Calculated properties

Formula	Space group	expt.	Theory	Volume [Å³/atom]
CdF2	Pnma	CdF2 (Fm-3m): volume = 13.03 Å³/atom (diffraction)	r2SCAN meta-GGA	12.1